First-principles data

1. WPt4Cu3 in C2/m: rev-vdW-DF2 density of states within about 0.4 eV of the Fermi level 0.556 states/eV per atom
2. L10 VIr in P4/mmm, Nb substituting for Ir, 1 in 16: vdW-DF3-opt1 substitution energy 1.04 eV
3. Cd6STe5 in P3m1, neutral Va_Cd (site 4 of 6), 36-atom cell: DFT (r2SCAN) (remark: doubtful) net spin moment of the cell 0.429 μB, largest spin moment on one atom 0.067 μB
4. Sc4RhPd2Ga in R-3m, Cu substituting for Pd, 1 in 8: MACE-MPA-0 (machine-learned potential) substitution energy 1.15 eV
5. ilmenite-type ZnSnO3 in R-3, Ta substituting for Sn, 25% Ta: hybrid DFT (HSE06) calculated widest gap near the Fermi level 3.143 eV, calculated gap between filled and empty levels 0.000 eV [expt.: undoped ZnSnO3 (R-3): optical gap 3.7 eV (at an unstated temperature, by optical absorption)]
6. Ta2RuAl3 in P63/mmc, (10-10) surface, 13.3 Å film: optB88-vdW (remark: doubtful: it includes the strain energy of another functional's geometry) surface energy 1.96 J/m²
7. TiPtAu in I4mm, (110)-oriented surface, 7.1 Å film: DFT (r2SCAN) work function 4.73 eV
8. MgCuSnS4 in Imma, Bi_Mg, 1 in 4: WC density of states within about 0.4 eV of the Fermi level 0.505 states/eV per atom
9. Ti2VC in P6_3/mmc: PET-OMat-S (machine-learned potential) formation energy -0.33 eV per atom
10. PdAu5In2 in Pbam, Sn_In, 1 in 8: HSEsol density of states within about 0.4 eV of the Fermi level 0.287 states/eV per atom
11. RuNi5 in Pmmn: PBEsol+DMFT calculated band gap 0.00 eV
12. CsSnSb in P6_3mc, (11-20)-oriented surface, 4.5 Å film: HSE12s ionization potential 3.14 eV
13. In4AlP3Sb2 in I-4m2, Te substituting for Sb, 1 in 6: SevenNet-l3i5+D3(BJ) (machine-learned potential) substitution energy -0.19 eV
14. TiMnRhGe in F-43m: PET-OMat-S (machine-learned potential) lowest optical phonon at the zone centre (negative if imaginary) 206.6 cm⁻¹
15. AgCo2NiF8, (010) slab, about 10 Å thick (on the ordered crystal's own axes), with Cl for the outermost F: DFT (r2SCAN) net magnetic moment 0.75 μB per atom
16. MgCu3Ga2 in P6_3/mmc, (10-10)-oriented surface, 7.2 Å film: DFT (PBEsol) work function 4.43 eV
17. Sr3Pd7Si2 in C2/m, neutral Va_Pd (6-fold site), 36-atom cell: DFT (PBEsol) mean outward shift of the defect site's first shell of neighbours 0.020 Å, largest shift of a host atom 0.034 Å
18. ordered PtSe1.2Te0.8 in P-3m1, Ga_Pt (next to 3 Se and 3 Te), 1 in 20: TM (remark: doubtful: it includes the strain energy of another functional's geometry) substitution energy -0.18 eV
19. L12 Ni3Fe in Pm-3m, Ru substituting for Ni, 1 in 24: DFT (r2SCAN) density of states within about 0.4 eV of the Fermi level 0.603 states/eV per atom, spin polarisation near the Fermi level -49.24 %, net spin moment of the cell 43.06 μB, largest spin moment on one atom 3.213 μB
20. HfTi2SiO8 in Imm2: DFT (r2SCAN) volume 10.3 Å³ per atom
21. HfSbTe in Immm: DFT (PBEsol) volume 24.5 Å³ per atom
22. FeAl6 in Cmcm, Zr_Al (site 2 of 3), 1 in 24: r2SCAN+rVV10 density of states within about 0.4 eV of the Fermi level 0.337 states/eV per atom
23. Y2O3 in R-3c: DFT (PBEsol) bulk modulus 147 GPa [expt.: Y2O3 (C-type cubic bixbyite, Ia-3): bulk modulus 147 GPa (powder, high-pressure XRD)]
24. CrB-type VB: LDA (VWN) density of states within about 0.2 eV of the Fermi level 0.306 states/eV per atom, mean Fermi velocity 3.976 10⁵ m/s
25. Co2AlSi2 in P-3m1, Au_Co, 1 in 12: DFT (PBEsol) substitution energy 1.91 eV
26. CaMg2Cu2 in I4/mmm, (100) surface, 6.2 Å film: DFT (r2SCAN) density of states within about 0.2 eV of the Fermi level 0.440 states/eV per atom
27. Nb4InTe4Se4 in F-43m, (001) surface, 5.5 Å film: r2SCAN+D3(BJ)-ATM density of states within about 0.2 eV of the Fermi level 0.826 states/eV per atom
28. BaZn2Ga6 in P4/mmm, neutral Ga vacancy (10-fold site), 36-atom cell, from the pure elements: DFT (PBEsol) formation energy -0.04 eV
29. La2Au4Ga3Sb in P-4m2, neutral Ga vacancy (5-fold site), 30-atom cell: DFT (PBEsol) density of states within about 0.4 eV of the Fermi level 0.510 states/eV per atom
30. TaSi2 in P3_112, Sn_Si, 1 in 18: OFR2 density of states within about 0.4 eV of the Fermi level 0.300 states/eV per atom
31. ordered In0.4Ga0.6P0.8As0.2 in Imm2: DFT (r2SCAN) volume 22.8 Å³ per atom
32. MgVN2 in R-3m, (10-10)-oriented surface, 5.0 Å film: r2SCAN+D3(BJ)-ATM work function 3.74 eV